At the HLE16 level, LuBiC3N6 (space group No. 146) shows a calculated electronic band gap of 3.44 eV. According to MACE-MPA-0 (machine-learned potential), WCu7 (space group Fm-3m) has a longitudinal sound speed in the polycrystalline material of 4.526 km s⁻¹, a v_t (polycrystal) of 2.100 km s⁻¹ and a Debye temperature from elastic constants of 302.6 K. According to PET-OMat-S (machine-learned potential), InGeSb (space group No. 8) has a ΔH_f of 0.11 eV/atom. In experiments on unstrained NiMoO4 (C2/m), the ordered moment is 1.62 μB (for Ni, 1.5 K, neutron powder diffraction). At the PBEsol level, wolframite-type NiMoO4 (-3% biaxial strain in the (001) plane) shows a largest local spin magnetic moment μ_spin of 1.392 Bohr magnetons, a ΔE vs. the undeformed cell of 17.40 meV atom⁻¹ and an average in-plane stress (σ_xx + σ_yy)/2 (tensile > 0) of -9.065 GPa. At the PBEsol level, PdAg2CuIn2 (space group No. 156) shows an average volume per atom of 16.8 A^3/atom. At the PET-OMat-S (machine-learned potential) level, YCuCoP2 (space group No. 119) shows a ΔH_f of -0.82 eV/atom. At the r2SCAN level, Cs4CuAuAs2 (space group No. 12) shows an average volume per atom of 36.0 A^3/atom. According to PBEsol, In2HfBr2I4 (space group No. 12) (+1.5% biaxial strain in the (100) plane) (remark: doubtful) has a hole effective mass (harmonic mean over directions) of 0.651 m0. At the HSE06 level, In2Al3BN6 (space group No. 146) shows a calculated electronic band gap of 2.75 eV. According to r²SCAN+D3(BJ), 1T-HfTe2 (space group P-3m1) (-1.6% uniaxial strain along [11-20]) has an electronic DOS in a window of about ±0.2 eV centered on the Fermi energy of 0.184 states/eV per atom, a ⟨v_F⟩ of 3.984 10⁵ m/s, a ΔE vs. the undeformed cell of 1.985 meV atom⁻¹ and a uniaxial stress (+ tensile, − compressive) of -1.280 GPa. According to BEEF-vdW, Mo2V2FeCoGa2 (space group No. 115) has an electronic DOS in a window of about ±0.2 eV centered on the Fermi energy of 0.949 states/eV per atom, a near-E_F spin polarization of -50.13 % and a largest local spin magnetic moment μ_spin of 1.282 Bohr magnetons. At the r2SCAN level, PbSi4O9 (space group No. 5) shows a ΔH_f of -2.72 eV/atom. According to PBEsol, In3Ga2As2Sb3 (space group No. 160) (on the lattice of In3Al2As2Sb3) has a calculated electronic band gap of 0.00 eV. According to PET-OMat-S (machine-learned potential), InHfTi2N4 (space group P2/m) has a bulk modulus B_0 of 217 GPa. According to PET-OMAD-S (machine-learned potential), NbRuIrCu (space group Pmmm) (+1.2% biaxial strain in the (001) plane) has an average volume per atom of 14.1 A^3/atom. At the PBEsol level, Cu3Au-type MnPt3 shows a bulk modulus B_0 of 251 GPa. At the HSE06 level, Pb2MnZnO2SeS (space group No. 156) shows a ΔH_f of -1.03 eV/atom. At the optPBE-vdW level, Cr2TaNbC4 (space group No. 65) shows a calculated electronic band gap of 0.00 eV. According to TPSS, CrPd9Au2 (space group No. 139) has a calculated electronic band gap of 0.00 eV. At the LAK level, PtCu2Al (space group No. 123) shows a calculated electronic band gap of 0.00 eV. According to LDA, HfVCoSi2 (space group No. 119) (remark: doubtful) has a ΔH_f of -0.02 eV/atom. At the r2SCAN level, CuAlSe2 (space group No. 84) shows a hole effective mass (harmonic mean over directions) of 0.959 m0, a Hill-averaged shear modulus G_H of 6.93 GPa, an E_Hill of 17.72 GPa, a C11 of 19.72 GPa and a C12 of 8.22 GPa. At the WC level, ScFe4Ga (space group No. 216) (spins tetrahedral) shows an electronic DOS in a window of about ±0.2 eV centered on the Fermi energy of 1.112 states/eV per atom, a largest local spin magnetic moment μ_spin of 1.314 Bohr magnetons and a ΔE vs. the FM-start solution of 153.0 meV per Fe atom. At the PET-OMat-S+D3(BJ) (machine-learned potential) level, C17H10FN3O2 (space group No. 2) (at 4.5 GPa) shows a lowest optical phonon frequency at Γ (imaginary shown as negative) of 44.99 cm⁻¹.